Calculated properties

Bi1 Fe1 Nb1 (space group F-43m), on the lattice of NbFeSb / DFT (LDA) / largest single-site spin moment (m_max) 0.000 μ_B
Br4 Cu1 K2 (space group P4/mmm) / DFT (LDA) / largest single-site spin moment (m_max) 0.000 μ_B
Ge1 Ru2 Ta1 (space group P4/mmm) / DFT (PBEsol) / largest single-site spin moment (m_max) 0.000 μ_B / direction-averaged resistivity scaling figure of merit (ρ0λ) 9.219 10⁻¹⁶ Ω m² / ρ0λ within the basal plane 6.914 10⁻¹⁶ Ω m²
KRuF6 (space group R-3m) / DFT (PBEsol) / largest single-site spin moment (m_max) 2.067 μ_B
Br3 Cs1 V1 (space group P63/mmc) / r2SCAN+rVV10 / largest single-site spin moment (m_max) 2.633 μ_B [experiment: ordered moment 1.87 μB (for V, neutron diffraction)]
Ge1 Hf1 Ni1 (space group F-43m), on the lattice of TiNiGe / DFT (PBEsol) / largest single-site spin moment (m_max) 0.000 μ_B
perovskite KVF3 (space group Pm-3m) / DFT (r2SCAN) (remark: not the ground state) / largest single-site spin moment (m_max) 2.694 μ_B
Cu1 Ti1 (space group P4/mmm), on the lattice of TiAl / DFT (PBEsol) (remark: doubtful) / largest single-site spin moment (m_max) 0.227 μ_B
TiNiGe (space group F-43m), on the lattice of TiNiSn / DFT (PBE) / largest single-site spin moment (m_max) 0.000 μ_B
TiBr2 (titanium(II) bromide) (space group Fm-3m) / DFT (r2SCAN) / largest single-site spin moment (m_max) 1.484 μ_B
TiCl2 (titanium(II) chloride) (space group Fm-3m) / hybrid DFT (HSE06) / largest single-site spin moment (m_max) 1.616 μ_B
CoTe (cobalt monotelluride) (space group P63/mmc), on the lattice of RhTe / DFT (PBEsol) (remark: doubtful) / largest single-site spin moment (m_max) 0.000 μ_B / Drude plasma energy ħω_p averaged over directions 4.218 eV / basal-plane Drude plasma energy ħω_p 4.009 eV / Drude ħω_p (c-axis component) 4.608 eV / ρ0λ within the basal plane 11.45 10⁻¹⁶ Ω m² / ρλ along the c-axis 9.035 10⁻¹⁶ Ω m²
L12 Ni3Ge, on the lattice of Ni3Si / DFT (PBEsol) / largest single-site spin moment (m_max) 0.000 μ_B
Ge1 Ni1 Zr1 (space group F-43m), on the lattice of TiNiGe / MS2 / largest single-site spin moment (m_max) 0.000 μ_B
Ag2CuRu (space group P3m1), on the lattice of Ag2CuAl / revPBE (remark: doubtful) / largest single-site spin moment (m_max) 0.601 μ_B
Hf3 N4 V1 (space group P4/mmm) / DFT (PBEsol) (remark: doubtful) / largest single-site spin moment (m_max) 0.861 μ_B
Cu1 O3 Zn2 (space group I4/mmm) / DFT (LDA) / largest single-site spin moment (m_max) 0.000 μ_B
CoNi3Al4 (space group Im-3m) / DFT (PBE) (remark: doubtful) / largest single-site spin moment (m_max) 0.592 μ_B
TiF2 (titanium(II) fluoride) (space group Fm-3m) / WC / largest single-site spin moment (m_max) 1.760 μ_B
Cr3Si-type V3Co, on the lattice of V3Ir / revPBE / largest single-site spin moment (m_max) 0.000 μ_B
half-Heusler VFeSb, on the lattice of NbFeSb / WC / largest single-site spin moment (m_max) 0.000 μ_B
LuNiSb (space group F-43m), on the lattice of ScNiSb / hybrid DFT (HSE06) / largest single-site spin moment (m_max) 0.000 μ_B
Hf1 Ni2 (space group Fd-3m), on the lattice of HfW2 / WC / largest single-site spin moment (m_max) 0.000 μ_B
PdTi (space group P4/mmm), on the lattice of PdCd / DFT (LDA) (remark: doubtful) / largest single-site spin moment (m_max) 0.000 μ_B